{"compound": "Pb3ZrTi2O9", "space_group": "Cmmm", "method": "AM05", "me* [m_0]": 0.69}
{"compound": "CoNiF4", "space_group": "Cmmm", "method": "SevenNet-0 (machine-learned potential)", "remark": "without LO-TO splitting", "highest-frequency Γ mode without LO–TO splitting [cm⁻¹]": 429}
{"compound": "TiRuNiAl", "space_group": "P4mm", "method": "PET-OMat-S (machine-learned potential)", "lowest Γ-point phonon frequency excluding acoustic modes (imaginary reported as negative) [cm⁻¹]": 164.9}
{"compound": "Pd2SeTe", "space_group": "P-6m2", "method": "DFT (PBE)", "V/N [Å³/atom]": 20.4}
{"compound": "SrCaAsI", "space_group": "Pmm2", "system": "+1% equibiaxial strain in (001), other strain components zero", "method": "r2SCAN meta-GGA", "mean distance to the closest neighbouring atom [Å]": 2.965, "shortest Ca–X distance (X in the first shell) [Å]": 2.809, "distance from Ca to its farthest first-shell neighbor [Å]": 2.809}
{"compound": "TlGaTe2", "space_group": "R-3m", "method": "RPBE", "remark": "doubtful", "average band velocity magnitude at EF [10⁵ m/s]": 6.835}
{"compound": "Cu4Ag2GaSn", "space_group": "Amm2", "method": "MACE-MPA-0 (machine-learned potential)", "V/N [Å³/atom]": 15.2}
{"compound": "TiMoTe4", "space_group": "P-6m2", "system": "[11-20], [0001] shear strain component = +1.5%", "method": "rVV10", "D(E) averaged from about 0.2 eV below to about 0.2 eV above EF [states/eV per atom]": 0.314, "total energy per atom referenced to zero strain [meV atom⁻¹]": 0.211, "shearing stress (τ) [GPa]": 0.165}
{"compound": "CoZn5O6", "space_group": "P3m1", "method": "DFT (PBE)", "formation energy from the elements [eV/atom]": -1.33}
{"compound": "ideal beta-cristobalite GeO2", "space_group": "Fd-3m", "method": "rigid-ion Morse (force field)", "V/N [Å³/atom]": 20.8, "experiment": "GeO2 (P42/mnm): volume 9.23 Å³/atom (diffraction)"}
{"compound": "HfWC2", "space_group": "P4/mmm", "system": "cell parameters taken from HfTaC2", "method": "PET-MAD-S 1.6 (machine-learned potential)", "stiffness matrix element C44 [GPa]": 113.1, "Poisson's ratio (Hill)": 0.244, "longitudinal wave velocity of the polycrystalline aggregate [km/s]": 5.501, "transverse acoustic velocity vT in polycrystalline form [km/s]": 3.200, "Debye characteristic temperature from elastic data [K]": 465.7}
{"compound": "lead(II) oxide (PbO)", "space_group": "Fm-3m", "method": "DFT (PBEsol)", "ρ_calc [g/cc]": 10.68, "mean distance to the closest neighbouring atom [Å]": 2.589, "lattice parameter a [Å]": 5.178, "average nearest-neighbor distance at the 6-coordinate Pb site [Å]": 2.589, "experiment": "PbO (phase not stated): density 9.53 g/cm³ (specific gravity; yellow lead oxide, sold as litharge)"}
{"compound": "Al4As3Sb", "space_group": "Pmm2", "method": "DFT-LDA", "formation energy from the elements [eV/atom]": -0.40}
{"compound": "NbMo3S7Se", "space_group": "P3m1", "system": "-1% biaxial strain in the (0001) plane", "method": "BLYP", "D(E) averaged from about 0.4 eV below to about 0.4 eV above EF [states/eV per atom]": 0.193}
{"compound": "Ti3AlB", "space_group": "Pm-3m", "method": "DFT (PBE)", "V/N [Å³/atom]": 15.6}
{"compound": "bismuth oxyselenide (Bi2O2Se)", "space_group": "I4/mmm", "method": "PBE+D3(BJ)", "remark": "without LO-TO splitting", "highest-frequency Γ mode without LO–TO splitting [cm⁻¹]": 438}
{"compound": "HgCd3S3Se", "space_group": "P3m1", "method": "DFT (PBE)", "polycrystalline shear modulus in the Voigt-Reuss-Hill approximation [GPa]": 15.83, "Hill-averaged Young's modulus [GPa]": 42.99, "stiffness matrix element C11 [GPa]": 72.82, "stiffness matrix element C12 [GPa]": 42.91, "stiffness matrix element C13 [GPa]": 35.05, "stiffness matrix element C33 [GPa]": 82.27}
{"compound": "CuInSe2", "space_group": "P-4m2", "system": "+2% biaxial strain in the (001) plane, other dimensions held", "method": "PBEsol+D3", "lowest Γ-point phonon frequency excluding acoustic modes (imaginary reported as negative) [cm⁻¹]": 52.51}
{"compound": "In4Se3S", "space_group": "P3m1", "system": "+2% equibiaxial strain in (0001), other strain components zero", "method": "DFT-LDA", "remark": "doubtful: the gap is so narrow that the bands may be crossed or inverted", "theoretical VBM–CBM gap [eV]": 0.05}
{"compound": "InCuO", "space_group": "Cmme", "system": "pressure: 5 GPa", "method": "DFT (PBEsol)", "lattice parameter a [Å]": 6.028, "cell length b [Å]": 8.833, "c lattice constant [Å]": 3.323, "ρ_calc [g/cc]": 7.298, "mean distance to the closest neighbouring atom [Å]": 1.988, "shortest O–X distance (X in the first shell) [Å]": 1.836}
{"compound": "PdAu", "space_group": "R-3m", "system": "-1.2% uniaxial strain along [1-100]", "method": "DFT (PBE)", "average band velocity magnitude at EF [10⁵ m/s]": 4.988, "total energy per atom referenced to zero strain [meV atom⁻¹]": 0.680, "tension-positive uniaxial stress [GPa]": -1.196}
{"compound": "GeSSe", "system": "two-dimensional structure, cell parameters taken from SnSSe", "method": "PW91", "theoretical minimum direct energy gap [eV]": 0.709}
{"compound": "GeSi7C8", "space_group": "R3m", "system": "(0001)-plane biaxial strain: -0.8%", "method": "DFT (PBE)", "V/N [Å³/atom]": 10.6}
{"compound": "V3WC4", "space_group": "Pm-3m", "method": "DFT (PBEsol)", "V/N [Å³/atom]": 9.2}